Computed values

r2SCAN run on V2AuAl (space group I4/mmm, No. 139) finished: formation energy from the elements = -0.30 eV atom⁻¹
r2SCAN run on CuMnO2 (space group P-1, No. 2), uniaxial strain ε = -1% along [100] finished: largest atomic spin magnetic moment = 3.691 Bohr magnetons, ΔE vs. the undeformed cell = 0.901 meV per atom, uniaxial stress (tension positive) = -2.218 GPa [experimental value: unstrained CuMnO2 (triclinic, magnetically ordered, P-1): ordered moment 3.05 μB (powder, for Mn, earlier neutron diffraction)]
HSE06+D3 run on Si2H2Cl4 (space group P2_1/c, No. 14), external pressure of 1 GPa finished: longest center-to-vertex distance in the Si coordination polyhedron = 1.470 Å, ΔV/V0 = -11.99 %
PBE0-1/3 run on Cd3S2Te (space group Cm, No. 8) finished: calculated Eg^dir = 2.586 eV